DFT results

formula  symmetry  system  observed  functional  remark  result
LaYGeI2  -  sheet, +0.75% biaxial strain in its plane  -  PW91+SOC  doubtful  ionization potential 4.82 eV
rock-salt ZnO  #225  initial symmetry C2/c  ZnO (P63mc): volume = 11.90 Å³/atom (298 K, diffraction)  MACE-MPA-0 (machine-learned potential)  -  volume 10.2 Å³/atom
Zn5S4Te  #119  -  -  Stillinger-Weber (force field)  -  volume 21.7 Å³/atom
stannite Cu2ZnGeTe4  -  -  -  PW91  -  volume 27.9 Å³/atom
YGaAl2N4  #6  with the lattice vectors of InGaAl2N4  -  r2SCAN meta-GGA  without LO-TO splitting  highest zone-center phonon 791 cm-1
Al2AsSb  #31  with the lattice vectors of Ga2AsSb  -  PBE0  -  calculated smallest direct gap 2.249 eV
alpha-BeSO4  -  -  formation enthalpy = -288.05 kcal/mol (α, 298 K)  DFT-LDA  -  formation energy -2.23 eV/atom
Sr2ZrGeO6  #38  -  -  DFT (PBEsol)  -  density 5.666 g/cm³; mean distance to the nearest neighbour 2.051 Å; lattice constant a 7.750 Å; lattice constant b 5.724 Å; lattice constant c 5.748 Å; mean distance from the Sr site to its 5 nearest neighbours 2.708 Å
CoBN2  P-3m1  at 8 GPa  -  rev-vdW-DF2  -  volume 8.6 Å³/atom
In4Ga2P5As  #6  -  -  PET-OMAD-S (machine-learned potential)  -  volume 24.0 Å³/atom
MoPt2-type WPt2  -  -  -  DFT (PBEsol)  -  volume 15.0 Å³/atom
WNbSe2Te2  P3m1  -1.6% biaxial strain in the (0001) plane  -  rev-vdW-DF2  -  strain normal to the (0001) plane 0.775 %
SnSi3  #115  -  -  DFT (PBEsol)  -  density 3.627 g/cm³; mean distance to the nearest neighbour 2.432 Å; lattice constant a 4.025 Å; lattice constant c 5.737 Å; mean distance from the Sn site to its 4 nearest neighbours 2.556 Å
V2RuFe  #123  under biaxial strain of +0.8% in the (100) plane  -  LAK  doubtful  magnetic moment 0.22 μB/atom
Fe2Mn  #139  [110] axis strained uniaxially by -4.5%  -  DFT (PBE)  doubtful  calculated band gap 0.00 eV
Ti  Fm-3m  -  Ti (P63/mmc): longitudinal speed of sound = 5.99 km/s (298 K), transverse speed of sound = 3.12 km/s (at room temperature); Ti (phase not stated): Debye temperature = 420 K (mostly from low-temperature calorimetry); Ti (α hcp, P63/mmc): Poisson's ratio = 0.32  DFT-LDA  -  elastic constant C44 57.26 GPa; Poisson's ratio (Hill average) 0.374; longitudinal speed of sound in a polycrystal 5.790 km/s; transverse speed of sound in a polycrystal 2.594 km/s; elastic Debye temperature 345.3 K
Zn3Bi2S2Cl8  #12  under biaxial strain of -1.5% in the (001) plane  -  HSE06@PBE  doubtful: the step to a band edge, which was taken from another method's bands, may not hold here  calculated band gap 3.82 eV
HfZrCN  #10  P2/m site ordering, fraction of unlike pairs = 67%  -  PW91  -  density of states within about 0.4 eV of the Fermi level 0.240 states/eV per atom
ZnWO4  P2/c  +0.75% uniaxial strain along [100]  unstrained ZnWO4 (P2/c): refractive index = 2.2  DFT (PBEsol)  -  lowest optical phonon at the zone centre (negative if imaginary) 90.40 cm⁻¹; mean electronic relative permittivity 5.447; long-wavelength refractive index (mean over directions) 2.334
MgZnSe2  #166  [0001] axis strained uniaxially by +2%  -  DFT (PBE)  -  lowest optical phonon at the zone centre (negative if imaginary) 34.29 cm⁻¹
Sn2SSe3  #164  under an applied pressure of 1.5 GPa  -  DFT-LDA  -  electron effective mass 0.27 m_e
LaPt2Si  #166  [11-20] axis strained uniaxially by -1%  -  DFT (PBEsol)  -  mean transverse strain 0.374 %
Mo6SbSe8  #148  -  -  PET-OMAD-S (machine-learned potential)  -  shear modulus (Hill average) 34.55 GPa; Young's modulus (Hill average) 88.73 GPa; elastic constant C11 95.63 GPa; elastic constant C12 36.57 GPa; elastic constant C13 47.53 GPa; elastic constant C33 201.2 GPa
ScTiN2  #123  under an applied pressure of 10 GPa  -  DFT (PBEsol)  -  density of states within about 0.2 eV of the Fermi level 0.273 states/eV per atom; mean Fermi velocity 6.885 10⁵ m/s
Ba2TiO4  I4/mmm  -  -  DFT (PBE)  -  bulk modulus 101 GPa
zinc-blende AlAs  #216  [111] axis strained uniaxially by +0.75%  unstrained AlAs (zincblende, F-43m): band gap = 2.15 eV (300 K, indirect)  DFT (PBEsol)  -  calculated band gap 1.32 eV
Sr2HfSnO6  #83  [100] axis strained uniaxially by +0.8%  -  SevenNet-0 (machine-learned potential)  -  volume 13.9 Å³/atom
delafossite-type CuTaN2  -  [1-100] axis strained by -3%, remaining dimensions unchanged  -  r2SCAN meta-GGA  -  mean distance to the nearest neighbour 1.896 Å; shortest distance from Cu to its first shell of neighbours 1.838 Å; longest distance from Cu to its first shell of neighbours 1.838 Å
CoNi2Cu3  Pmmm  -1% uniaxial strain along [010]  -  DFT (PBE)  -  lattice constant a 2.539 Å; lattice constant b 3.498 Å; lattice constant c 7.690 Å; density 8.922 g/cm³; mean distance to the nearest neighbour 2.495 Å; shortest distance from Cu to its first shell of neighbours 2.527 Å
Ga3BAs4  P-43m  -  -  DFT (PBE)  -  density 5.099 g/cm³; mean distance to the nearest neighbour 2.288 Å; lattice constant a 5.531 Å; mean distance from the B site to its 4 nearest neighbours 2.175 Å
La2VCrO6  #14  -  -  r2SCAN meta-GGA  -  magnetic moment 0.10 μB/atom
cubic KCdF3  -  -  -  r2SCAN meta-GGA  -  bulk modulus 66 GPa